## GaBNSb [No. 25]
revPBE results
computed VBM–CBM gap: 0.00 eV

## SrCdZnAs2 [No. 156], (0001) biaxial strain, ε = +1%
SevenNet-l3i5 (machine-learned potential) results
strain energy: 1.286 meV atom⁻¹
average in-plane normal stress (+ tensile, − compressive): 0.800 GPa

## Ti3C2 [No. 160]
GGA-PBE results
computed VBM–CBM gap: 0.00 eV

## RbNbO3 (rubidium niobate) [No. 99]
GLLB-SC results
remark: doubtful: the cells may differ in a second way, such as a distortion that only some of them made, so their differences needn't come from the stated change
computed direct band gap: 4.654 eV

## CdSnMgO3 [Pmm2]
DFT-LDA results
hole eff. mass (directional harmonic avg.): 1.645 m₀

## wurtzite GaSb [P63mc]
r²SCAN results
atomic volume: 28.8 Å3/atom

## Cs4SnS4 [No. 215]
PBEsol0 results
computed direct band gap: 3.856 eV

## α-beryllium dichloride, (100) biaxial strain, ε = -1%
r2SCAN+D3(BJ) results
length of lattice vector a: 5.218 angstrom
lattice parameter b: 9.637 angstrom
cell parameter along the c axis: 5.151 angstrom
theoretical density: 2.050 g/cm^3
average nearest-neighbor distance: 2.021 angstrom
minimum first-shell coordination distance d_min of Be: 2.021 angstrom
expt.: BeCl2 (Ibam): a = 5.285, b = 9.807, c = 5.227 Å (diffraction, on the paper's own axes); unstrained BeCl2 (orthorhombic, Ibam): density 1.9 g/cm³

## SrMn2SbBi [No. 156]
MACE-MPA-0 (machine-learned potential) results
elastic constant C44: 21.18 GPa

## D019 Ti3Ga [P63/mmc], +1.5% uniaxial strain along [11-20], other dimensions held
GGA-PBEsol results
strain energy: 1.902 meV atom⁻¹
applied uniaxial stress (σ > 0 for tension): 2.685 GPa

## MoSeTe, isolated sheet, in-plane uniaxial ε = +1.5%, ⊥ shortest lattice translation
Stillinger-Weber (force field) results
remark: without LO-TO splitting
highest Γ-point phonon frequency: 379 cm⁻¹

## Sc4O4TeSe [No. 65]
SevenNet-l3i5 (machine-learned potential) results
minimum optical phonon frequency ω_min at the Γ point (imaginary modes negative): -94.60 cm⁻¹

## RbNaO [No. 129]
HSE06@PBE results
computed VBM–CBM gap: 2.18 eV

## AuCu5Sn6 [P-3m1]
revPBE results
remark: doubtful: it includes the strain energy of another functional's geometry
formation energy: 0.07 eV/atom

## ordered W0.5Mo0.5Se2 [No. 12], -4.5% uniaxial strain parallel to [010]
CHGNet 0.3.0+D3(BJ) (machine-learned potential) results
atomic volume: 19.7 Å3/atom

## cubic rhenium(VI) oxide, +2% uniaxial strain parallel to [001]
GGA-PBEsol results
theoretical density: 7.152 g/cm^3
average nearest-neighbor distance: 1.891 angstrom
minimum first-shell coordination distance d_min of Re: 1.881 angstrom
longest center-to-vertex distance in the Re coordination polyhedron: 1.921 angstrom
average Poisson strain: -0.156 %
expt.: unstrained ReO3 (Pm-3m): density 7.43 g/cm³

## ordered Sn0.125Ge0.875Se0.625Te0.375 [No. 6], (001) biaxial strain, ε = +3%
rev-vdW-DF2 results
strain energy: 11.58 meV atom⁻¹
average in-plane normal stress (+ tensile, − compressive): 2.243 GPa

## YScIn2N4 [No. 8], shear strain of +3% between the [001] and [010] directions
GGA-PBEsol results
effective mass of electrons: 0.16 m₀

## α-cristobalite SiO2 [P41212], -1.5% biaxial strain in the (001) plane
rigid-ion Morse (force field) results
atomic volume: 12.9 Å3/atom
expt.: unstrained SiO2 (P41212): volume 14.11 Å³/atom (10 K, diffraction)

## ordered Ta0.5Nb0.5Mo [No. 10]
GGA-PBE results
theoretical density: 11.47 g/cm^3
average nearest-neighbor distance: 2.768 angstrom
length of lattice vector a: 2.834 angstrom
lattice parameter b: 4.498 angstrom
cell parameter along the c axis: 5.362 angstrom
conventional-cell β: 99.47 deg

## CdZn4Se5 [I-4m2], +0.75% shear strain between [110] and [001]
GGA-PBEsol results
effective mass of electrons: 0.08 m₀

## GeSe2, sheet, +3.2% biaxial strain in its plane
r²SCAN results
minimum optical phonon frequency ω_min at the Γ point (imaginary modes negative): 100.3 cm⁻¹

## EuPtCl4 [Pbcn]
PBE+U results
formation energy: -1.81 eV/atom

## SnSiSe4 [C2]
HSE06@PBE results
computed direct band gap: 1.790 eV

## HfSnO4 [No. 166]
r²SCAN results
effective mass of electrons: 0.38 m₀

## CdHgZnS3 [No. 44]
PET-OMAD-S (machine-learned potential) results
K_0: 64 GPa

## AgPd2Au [No. 65]
r²SCAN results
electronic DOS in a window of about ±0.2 eV centered on the Fermi energy: 0.484 states/eV per atom
avg. Fermi velocity v_F: 6.700 10⁵ m/s

## zinc-blende indium monophosphide [No. 216], +2% uniaxial strain parallel to [111]
GGA-PBEsol results
length of lattice vector a: 5.901 angstrom
theoretical density: 4.714 g/cm^3
average nearest-neighbor distance: 2.551 angstrom
minimum first-shell coordination distance d_min of P: 2.551 angstrom
longest center-to-vertex distance in the P coordination polyhedron: 2.570 angstrom
average Poisson strain: -0.444 %
expt.: unstrained InP (cubic, F-43m): density 4.79 g/cm³; unstrained InP (zincblende, F-43m): a = 5.869 Å (table headed low temperature)

## PdPtS2 [No. 25]
LAK results
remark: doubtful: it includes the strain energy of another functional's geometry
formation energy: -0.61 eV/atom

## CdCu3SnSiO8 [R3m], -1% biaxial strain in the (0001) plane
GGA-PBEsol results
maximum local spin moment: 0.600 Bohr magnetons
strain energy: 1.201 meV atom⁻¹
average in-plane normal stress (+ tensile, − compressive): -1.778 GPa

## Ga4Al2P3As3 [No. 156], +1% uniaxial strain parallel to [11-20]
GGA-PBEsol results
atomic volume: 21.6 Å3/atom

## PbMg3S4 [No. 160], pressure: 3 GPa
GGA-PBE results
atomic volume: 24.4 Å3/atom